Simulation summary

Formula & Space group & Case & Functional & Result & experiment \\
\hline
BaVO$_2$H & #123 & - & r2SCAN meta-GGA & total magnetic moment per atom 0.40 Bohr magnetons per atom & - \\
Ta$_3$Nb$_2$CN$_4$ & #156 & - & r2SCAN meta-GGA & formation enthalpy -1.14 eV/atom & - \\
potassium zinc fluoride (KZn2F5) & Immm, no. 71 & - & HSE06+BSE & lowest direct exciton binding energy 1.532 eV; spectral position of the lowest-energy bright exciton 5.724 eV; 589 nm refractive index with excitonic contributions included 1.563 & - \\
zincblende InP & - & - & PBEsol+D3 & mean atomic volume 25.3 Å³/atom & volume = 25.27 Å³/atom (diffraction) \\
stillwellite-type SrBPO$_5$ & - & - & DFT-LDA & formation enthalpy -3.08 eV/atom & - \\
CSe2 & R-3c & - & rev-vdW-DF2 & formation enthalpy 0.74 eV/atom & - \\
Ru-Co-Ni compound Ru$_2$Co$_7$Ni & #156 & P = 20 GPa & EV93 & calculated electronic band gap 0.00 eV & - \\
Sr3Ga3Si2SbO14 & P321 & on the lattice of Ba3Ga3Si2SbO14 & r²SCAN0 & calculated electronic band gap 6.09 eV & - \\
Ba4Au2BiP & Pmmm & - & GGA-PBEsol & elastic constant C$_{44}$ 19.43 GPa; Poisson's ratio (Voigt–Reuss–Hill average) 0.268; isotropic aggregate V$_P$ 2.948 km s⁻¹; polycrystalline shear wave velocity 1.660 km s⁻¹; Debye temperature from elastic constants 174.2 K & - \\
LaCoGe & P4/nmm & -2.25% biaxial strain in the (001) plane & GGA-PBEsol & unit-cell parameter a 4.037 Å; c lattice constant 7.169 Å; density ρ 7.688 g/cm^3; mean distance to the closest neighbouring atom 2.586 Å; minimum first-shell distance around Co 2.372 Å; longest Co–X distance (X = first-shell neighbor) 2.372 Å & unstrained LaCoGe (P4/nmm): a = 4.194, c = 7.028 Å (diffraction) \\
Zr$_3$C$_2$N & #71 & lattice fixed to that of Ti$_3$C$_2$N & r2SCAN meta-GGA & calculated electronic band gap 0.00 eV & - \\
BeCu$_2$GeTe$_4$ & #82 & - & ωB97X & calculated electronic band gap 4.80 eV & - \\